Formula  Symmetry  Method  Atomic volume [Å3/atom]  experiment
ferroelectric LiNbO3  -  SevenNet-0 (machine-learned potential)  11  volume 10.62 Å³/atom (293 K, diffraction)
PbGe5  P21  vdW-DF  27  -
HfZrTiN3  Fmm2  DFT-PBEsol  11  -
In2Ga2AsP3  Fmm2  DFT-PBEsol  23  -